Calculated properties

AgGa$_2$AsSe$_2$ in I$\bar{4}$m2; DFT-HSE06; volume per atom 24.4 Å^3/atom
YZrPt$_6$ in Fm$\bar{3}$m; DFT-r2SCAN; volume per atom 16.7 Å^3/atom
Ag2InAlO4 in P-3m1; DFT-HSE06; volume per atom 12.9 Å^3/atom
KCu$_2$TaSe$_4$ in Ama2; r2SCAN+rVV10; volume per atom 25.3 Å^3/atom; vs measured: volume = 25.52 Å³/atom (diffraction)
LaSeI in R$\bar{3}$m; DFT-r2SCAN; volume per atom 39.2 Å^3/atom
GdNi$_7$O$_{12}$ in Im$\bar{3}$; DFT-r2SCAN; volume per atom 9.2 Å^3/atom
Y2Ni3Rh in R-3m; DFT-r2SCAN; volume per atom 15.7 Å^3/atom
HfTaN in P3m1; DFT-r2SCAN; volume per atom 14.2 Å^3/atom
CaPt$_4$Si$_2$ in P4$_2$/mnm; DFT-r2SCAN; volume per atom 16.4 Å^3/atom
Na$_4$Sn$_2$Bi$_5$ in P2/m; r2SCAN+rVV10; volume per atom 28.6 Å^3/atom
Cu3VSe4 in P-43m; r2SCAN+rVV10; volume per atom 21.2 Å^3/atom
GdFeO3 in Pnma; r2SCAN+U; volume per atom 11.5 Å^3/atom; vs measured: volume = 11.50 Å³/atom (diffraction)
ZnPt$_3$O$_6$ in Cmmm; r2SCAN+U; volume per atom 11.2 Å^3/atom
VSbO5 in Cc; DFT-r2SCAN; volume per atom 13.8 Å^3/atom
tetragonal TlInTe$_2$; DFT-r2SCAN; volume per atom 34.1 Å^3/atom; vs measured: volume = 32.38 Å³/atom (diffraction)
Y4NiAg in F-43m; DFT-r2SCAN; volume per atom 25.0 Å^3/atom
BaCaTi$_2$O$_6$ in Amm2; DFT-r2SCAN; volume per atom 12.7 Å^3/atom
SrMg$_3$GeN$_4$ in Cm; DFT-r2SCAN; volume per atom 13.1 Å^3/atom
Hg$_3$BeSe$_4$ in I$\bar{4}$2m; DFT-HSE06; volume per atom 25.7 Å^3/atom
Sr$_2$Ga in Pnma; DFT-PBEsol; volume per atom 34.4 Å^3/atom
Ba$_3$Ca$_4$ in I4/mmm; DFT-r2SCAN; volume per atom 52.2 Å^3/atom
MgTi4N5 in C2/m; DFT-r2SCAN; volume per atom 9.5 Å^3/atom
LaTiNbO$_6$ in P3; DFT-r2SCAN; volume per atom 13.6 Å^3/atom
Sc4SbTe3 in Cmmm; r2SCAN+rVV10; volume per atom 25.3 Å^3/atom
CuCdAuSiSe$_4$ in I$\bar{4}$; DFT-r2SCAN; volume per atom 23.7 Å^3/atom
TiZn$_4$ in Imma; DFT-r2SCAN; volume per atom 14.6 Å^3/atom
NiV$_2$O$_4$(SeO$_3$)$_2$ in P$\bar{1}$; r2SCAN+U; volume per atom 12.0 Å^3/atom
Zn2Si2AsP3 in C2; r2SCAN+rVV10; volume per atom 19.3 Å^3/atom
Hg$_3$BeS$_4$ in I$\bar{4}$2m; rev-vdW-DF2; volume per atom 22.5 Å^3/atom
Mg4CdS5 in R3m; DFT-HSE06; volume per atom 23.3 Å^3/atom
V$_3$SiC in Cmcm; DFT-r2SCAN; volume per atom 11.4 Å^3/atom
CuMgGaTe$_3$ in C222$_1$; r2SCAN+rVV10; volume per atom 28.9 Å^3/atom